Compound & Space group & System & experimental value & Theory & Remark & Result \\
\hline
monoclinic MgScSe$_2$I & P2/m, No. 10 & - & - & PET-OMat-S+D3(BJ) (machine-learned potential) & - & volume 26.7 Å³ per atom \\
trigonal InAl$_2$P$_2$As & P3m1, No. 156 & - & - & PBEsol & - & mean electron mass 0.34 electron masses \\
tetragonal RbYCr$_2$O$_6$ & P4/mmm, No. 123 & uniaxial strain ∥ [100]: -3.6% & - & r²SCAN & - & theoretical band gap 0.00 eV \\
orthorhombic Lu$_2$Sc$_3$N$_5$ & Immm, No. 71 & - & - & PET-OMAD-S (machine-learned potential) & - & shear modulus (Hill average) 156.5 GPa; Young's modulus (Hill average) 369.4 GPa \\
tetragonal YSc$_2$InN$_4$ & I$\bar{4}$m2, No. 119 & biaxial ε$_∥$ = -1%, (001) plane & - & PBE & - & energy relative to the unstrained cell 2.892 meV/atom; mean in-plane stress, positive in tension -3.547 GPa \\
monoclinic W$_3$MoS$_5$Se$_3$ & Pm, No. 6 & - & - & rev-vdW-DF2 & - & shortest distance from W to its first shell of neighbours 2.402 Å; longest distance from W to its first shell of neighbours 2.545 Å \\
trigonal Zr$_2$S$_2$SeTe & P3m1, No. 156 & - & - & LDA & - & energy of formation -1.23 eV per atom \\
hexagonal-diamond Ge & P63/mmc & -1% uniaxial strain along [11-20] & Ge (P63/mmc): a = 3.986, c = 6.577 Å (nanostructure, synchrotron X-ray diffraction); unstrained Ge (Fd-3m): density = 5.323 g/cm³ (at STP) & PBEsol & - & lattice constant a 4.004 Å; lattice constant c 6.616 Å; density 5.285 g/cm³; mean distance to the nearest neighbour 2.449 Å; shortest distance from Ge to its first shell of neighbours 2.449 Å; longest distance from Ge to its first shell of neighbours 2.472 Å \\
tetragonal ordered Sn$_{0.25}$Si$_{0.25}$Ge$_{0.5}$ & P$\bar{4}$m2, No. 115 & - & - & PBE & - & lattice constant a 4.158 Å; lattice constant c 5.933 Å; density 4.728 g/cm³; mean distance to the nearest neighbour 2.514 Å; shortest distance from Ge to its first shell of neighbours 2.472 Å; longest distance from Ge to its first shell of neighbours 2.641 Å \\
NiFe & R-3m & - & NiFe (tetrataenite, P4/mmm): density = 8.28 g/cm³ & PBE & - & lattice constant a 2.516 Å; lattice constant c 12.39 Å; density 8.399 g/cm³; mean distance to the nearest neighbour 2.516 Å; shortest distance from Fe to its first shell of neighbours 2.516 Å; longest distance from Fe to its first shell of neighbours 2.525 Å \\
B1 YS & - & - & - & LDA & without LO-TO splitting & top optical phonon 310 cm⁻¹ \\
tetragonal CrFePd$_6$ & I4mm, No. 107 & - & - & SevenNet-0 (machine-learned potential) & - & volume 14.8 Å³ per atom \\
tetragonal LuTaO$_4$ & I4$_1$/amd, No. 141 & - & - & PET-OMAD-S (machine-learned potential) & - & lowest optical phonon at the zone centre (negative if imaginary) -64.58 cm⁻¹ \\
In2GaAl4P7 & Imm2 & +1% biaxial strain in the (001) plane & - & MACE-MPA-0 (machine-learned potential) & - & volume 22.5 Å³ per atom \\
hexagonal Pt$_6$GeSi$_2$ & P$\bar{6}$2m, No. 189 & uniaxial strain ∥ [11$\bar{2}$0]: -2% & - & PBEsol & - & density of states within about 0.2 eV of the Fermi level 0.213 states/eV per atom; energy relative to the unstrained cell 1.131 meV/atom; uniaxial stress, positive in tension -1.297 GPa \\
beta-HGaO$_2$ & - & - & HGaO2 (Pnma): band gap = 5.27 eV (film) & GW (G₀W₀@PBEsol) & - & theoretical smallest direct gap 5.498 eV \\
Rb5AgTe3 & P-62m & at 1 GPa & - & LDA & - & hole mass (harmonic mean over directions) 1.795 m_e \\
4H-SiC & - & biaxial ε$_∥$ = -1%, (11$\bar{2}$0) plane & unstrained SiC (24-layer polytype, R3m): volume = 10.37 Å³/atom (diffraction) & LDA & - & volume 10.1 Å³ per atom \\
TiTaN2 & P-3m1 & - & - & r²SCAN & - & density of states within about 0.2 eV of the Fermi level 0.556 states/eV per atom; mean Fermi velocity 3.456 10⁵ m/s \\
trigonal Al$_3$Sb$_2$As & P3m1, No. 156 & - & - & PBE & - & lowest optical phonon at the zone centre (negative if imaginary) 47.12 cm⁻¹ \\
rock-salt ZrN & Fm$\bar{3}$m, No. 225 & - & formation enthalpy = -365.3 kJ/mol (298.15 K) & PET-MAD-S 1.6 (machine-learned potential) & - & energy of formation -1.98 eV per atom \\
monoclinic Sc$_3$YIn$_2$N$_6$ & C2/m, No. 12 & - & - & PBE & - & hole mass (harmonic mean over directions) 0.524 m_e \\
tetragonal ordered Hf$_{0.5}$Zr$_{0.5}$O$_2$ & P$\bar{4}$m2, No. 115 & biaxial ε$_∥$ = +2.4%, (001) plane & - & mBJ & - & theoretical smallest direct gap 5.075 eV \\
rock-salt InN & - & - & InN (P63mc): volume = 15.39 Å³/atom (diffraction) & PBE & - & volume 13.0 Å³ per atom \\